| crystal | symmetry | system | measured | theory | B_0 [GPa] |
|---|---|---|---|---|---|
| Ir3Mn2Zr | No. 164 | - | - | r²SCAN | 193 |
| O7Si2Ti2 | No. 43 | - | - | r2SCAN+U | 167 |
| CoRh2O4 | Fd-3m | - | - | r2SCAN+U | 201 |
| Fe4Hf2ScSn4Ti | No. 6 | - | - | r²SCAN | 101 |
| Co3Si5 | No. 166 | - | - | r²SCAN | 212 |
| Cr3Mo3N5 | No. 8 | - | - | r²SCAN | 301 |
| Ba2Ga4Ge13 | No. 227 | spin-restricted | - | r²SCAN | 60 |
| NiTi7N8 | Fm-3m | - | - | r²SCAN | 287 |
| CsFe3W2O11 | P321 | - | - | r2SCAN+U | 29 |
| BiGaO3 | No. 54 | - | - | r²SCAN | 94 |
| FeO3 | No. 204 | - | - | r²SCAN | 163 |
| N2SeTh2 | No. 164 | - | - | r²SCAN | 123 |
| HgNi3O4 | P63/mmc | - | - | r2SCAN+U | 171 |
| CoAlB4 | Cmmm | - | - | r²SCAN | 214 |
| Li4Ni3Sn3Nb2O16 | Cm | - | - | r2SCAN+U | 135 |
| Al3H4NiO8 | No. 2 | - | - | r²SCAN | 131 |
| Cs2MoCl6 | Fm-3m | - | - | r2SCAN+U+rVV10 | 16 |
| B2 FeRh | Pm-3m | - | - | r²SCAN | 215 |
| Mn6O9W2 | No. 162 | - | - | r2SCAN+U | 144 |
| BRe3 | No. 167 | - | BRe3 (orthorhombic BRe3, Cmcm): bulk modulus = 320 GPa (synchrotron powder XRD in diamond anvil cell) | r²SCAN | 359 |
| cubic La2O3 | Ia-3 | - | La2O3 (P-3m1): bulk modulus = 113 GPa (powder, high-pressure equation of state) | r²SCAN | 119 |
| Na4O4Pb | No. 63 | - | - | r²SCAN | 56 |
| B4Mo3O12Y | No. 155 | - | - | r2SCAN+U | 174 |
| Cr3Ir4MoO20 | No. 1 | - | - | r²SCAN | 162 |